Compound & Space group & Case & lab value & Method & Average volume per atom [Å³/atom] \\
\hline
HfTi$_2$Ru$_3$Al$_6$ & Imm2 & - & - & PET-MAD-S 1.6 (machine-learned potential) & 14.9 \\
PdSn & P213 & - & PdSn (Pnma): volume 18.74 Å³/atom (diffraction) & r²SCAN+rVV10 & 18.4 \\
LaCoNiP$_2$ & I$\bar{4}$m2 & under biaxial strain of -1% in the (001) plane & - & PET-OMat-S (machine-learned potential) & 16.0 \\
BaHfP$_2$ & C2/m & - & - & DFT-PBEsol & 23.5 \\
Pb3MgZnTe5 & R3m & - & - & DFT-r2SCAN & 30.7 \\
β-NaFeO2-type magnesium silicon nitride & - & under biaxial strain of +1.5% in the (100) plane & - & DFT-r2SCAN & 10.8 \\
CdZn5S4Te2 & P3m1 & - & - & WC & 23.4 \\
ordered Cd$_{0.25}$Zn$_{0.75}$Te$_{0.25}$Se$_{0.75}$ & Pm & - & - & DFT-HSE06 & 25.9 \\
BeCd$_3$S$_2$Se$_2$ & R3m & under biaxial strain of +1% in the (10$\bar{1}$0) plane & - & DFT-r2SCAN & 24.3 \\
CsKH2 & R3m & - & - & r²SCAN+D4 & 26.2 \\
nickel monoaluminide & Pmmn & - & NiAl (Pm-3m): volume 11.96 Å³/atom (diffraction) & PET-OMAD-S (machine-learned potential) & 11.9 \\
TiPd$_3$Zn$_2$ & P4/mmm & - & - & DFT-PBEsol & 14.1 \\